First-principles data

Task: estimate the DFT-HSE06 result for Ti$_2$TaNbC$_4$ in Pmm2, orthorhombic.
Answer: V/N 11 Å3/atom

Q: What does rVV10 give for CaBa$_2$Br$_6$ in R-3m, rhombohedral (remark: doubtful)?
A: The CBM effective mass is 0.33 m₀.

Task: estimate the DFT-r2SCAN result for Ru$_2$CuAl$_3$ in Cmmm, orthorhombic.
Answer: electron-phonon coupling strength λ 0.353 and electron mean free path at 300 K 14.36 nm

Task: estimate the DD-RSH-CAM+SOC result for Ga2SeS in R3m (-1% uniaxial strain along [1-100]).
Answer: theoretical bandgap energy 2.2 eV

Task: estimate the OFR2 result for Heusler TiRu2Al in Fm-3m.
Answer: formation enthalpy -0.8 eV per atom

Q: What does PET-MAD-S 1.6 (machine-learned potential) give for Li2TiF6 in P-31m (+1.12% shear strain between [0001] and [1-100])?
A: The ΔE vs. the undeformed cell is 0.202 meV per atom and the shear stress component is 0.568 GPa.

Task: estimate the DFT-r2SCAN result for MgAs$_2$ in Pna2$_1$, orthorhombic.
Answer: V/N 27 Å3/atom

As measured, Ni0.75Pd0.25 (alloy, Fm-3m) has a saturation moment per atom of 0.59 μB.
Task: estimate the LAK result for L12 Ni$_3$Pd in Pm-3m, cubic.
Answer: magnetization M 0.7 μ_B/atom

Task: estimate the rVV10 result for Cu$_2$SiCl$_6$ in R3, rhombohedral.
Answer: V/N 21 Å3/atom

Q: What does PET-OMat-S (machine-learned potential) give for V$_2$IrC in R3m, rhombohedral?
A: The bulk modulus B$_0$ is 260 GPa.

Task: estimate the PBEsol+SOC result for NiCo$_2$Cd$_3$ in P4/mmm, tetragonal.
Answer: DOS near E$_F$ (about ±0.2 eV) 1.339 states/eV per atom, largest local spin magnetic moment μ$_{spin}$ 1.023 Bohr magnetons and highest atom-resolved orbital moment m$_L$ in absolute value 0.087 Bohr magnetons

Task: estimate the DFT-r2SCAN result for Hf2NiSi2 in Immm (on the lattice of Hf2PdSi2).
Answer: DOS near E$_F$ (about ±0.2 eV) 0.659 states/eV per atom